Calculated properties

With PBEsol, we obtain for a Si atom occupying an As lattice site in CsAsH [C2/m, monoclinic] (1-in-12 replacement) a calculated ε(lowest unoccupied) − ε(highest occupied) of 0.139 eV.

With mTASK, we obtain for a Sb atom occupying a Mo lattice site in AlB2-type molybdenum diboride (1-in-18 replacement) a DOS within ~0.4 eV of E$_F$ of 0.419 states/eV per atom.

Calculations on Fe$_6$CoNi$_5$ [P4/mmm, tetragonal] with PBEsol yield a DOS within ~0.4 eV of E$_F$ of 0.989 states/eV per atom, a spin polarization P close to the Fermi level of -16.71 % and a highest spin moment of any atom of 2.598 μB.

With HSE06, we obtain for an O atom occupying a N lattice site (3-fold site) in trizirconium tetranitride (Zr$_3$N$_4$) [R-3m, rhombohedral] (1-in-28 replacement) (remark: doubtful: it includes the strain energy of another functional's geometry) a substitution energy of -1.66 eV.

With vdW-DF-C09, we obtain for Cs$_2$CaZn$_2$SeS$_3$ [Cm, monoclinic] a formation energy of -1.54 eV/atom.

With r²SCAN, we obtain for the (110) surface of molybdenum monophosphide (MoP) [I4$_1$md, tetragonal] (t$_{film}$ = 7.9 Å) a mean nearest-neighbour distance of 2.370 Å, a z$_{max}$ − z$_{min}$ of the slab's atomic positions of 6.896 Å and a minimum nearest-neighbour distance of 2.288 Å.

Experimentally, BaBiO3 (R-3) has a volume of 16.58 Å³/atom (diffraction). Calculations on rhombohedral barium bismuth oxide [R-3, rhombohedral] with vdW-DF-C09 yield a mean atomic volume of 16.8 Å³/atom.

With PBEsol, we obtain for AgSbH$_5$F [I4mm, tetragonal] a mean atomic volume of 13.5 Å³/atom.

Calculations on a neutral Pd vacancy in Mg4Pd3 [R-3] (28-atom cell, Mg-rich) with PET-MAD-S 1.6 (machine-learned potential) yield a defect formation energy of 0.24 eV.

Calculations on a neutral V interstitial in CsVI3 [P63/mmc] (30-atom cell) with r²SCAN (remark: not the ground state) yield a calculated max. energy gap near E$_F$ of 0.697 eV and a calculated ε(lowest unoccupied) − ε(highest occupied) of 0.697 eV.

With r²SCAN, we obtain for a Cu atom occupying a Mg lattice site in MgLa$_2$SiO$_6$ [R-3, rhombohedral] (1-in-7 replacement) (remark: doubtful: the run may have ended in a false, metastable or unconverged electronic or spin state) a substitution energy of 5.56 eV.

With BLYP, we obtain for the double perovskite Ba$_2$CaTeO$_6$ (110) surface (t$_{film}$ = 11.8 Å) a calculated VBM–CBM gap of 2.44 eV.

Calculations on a Hf atom occupying an In lattice site in MgInAlTe$_4$ [I-4, tetragonal] (1-in-5 replacement) with PBEsol+SOC yield a cell spin magnetic moment of 0.989 μB, a highest spin moment of any atom of 0.496 μB and a maximum absolute local orbital moment of 0.177 μB.

Experiment gives CdO (monteponite, Fm-3m) a formation enthalpy of -61.7 kcal/mol (298 K). With LAK, we obtain for cadmium monoxide (CdO) [I4/m, tetragonal] (remark: doubtful: it includes the strain energy of another functional's geometry) a formation energy of -1.25 eV/atom.

With r2SCAN+SOC, we obtain for a neutral Hf-on-V antisite in HfTa2VC3 [R3m] (28-atom cell) a DOS within ~0.4 eV of E$_F$ of 0.495 states/eV per atom.

Calculations on Sc3CuO [Cmcm] with r²SCAN yield a unit cell dimension a of 3.288 Å, a unit cell dimension b of 11.28 Å, a c-axis length of 8.657 Å, a theoretical density of 4.435 g/cm³, a mean nearest-neighbour distance of 2.344 Å and a minimum nearest-neighbour distance of 2.254 Å.